First-principles data

spinel zinc ferrite | r2SCANh | spin moment per Fe atom: 4.01 Bohr magnetons | spin moment per O atom: 0.30 Bohr magnetons; vs measured: ordered moment 3 μB (single crystal, for Fe, 6 K, single-crystal neutron diffraction)
inverse spinel iron orthotitanate [Imma] | r2SCAN+U | spin moment per Fe atom: 3.41 Bohr magnetons; vs measured: Fe2TiO4 (phase not stated): ordered moment 4.2 μB (for Fe, 4.2 K)
coulsonite (FeV2O4) | r2SCAN0 | spin moment per Fe atom: 3.37 Bohr magnetons | spin moment per V atom: 1.55 Bohr magnetons; vs measured: ordered moment 0.85 μB (spinel, for V)